Simulation summary

With rSCAN, we obtain for A15 Nb3Si in Pm-3n (+2.4% uniaxial strain along [001]) a DOS within ~0.2 eV of E_F of 1.124 states/eV per atom. Calculations on O3-CrLiO2 (AFM stacking of FM (10-11) layers) with PBEsol yield a cell volume per atom of 8.5 Å³/atom. When CrLiO2 (R-3m) is measured, the volume is 8.76 Å³/atom (diffraction).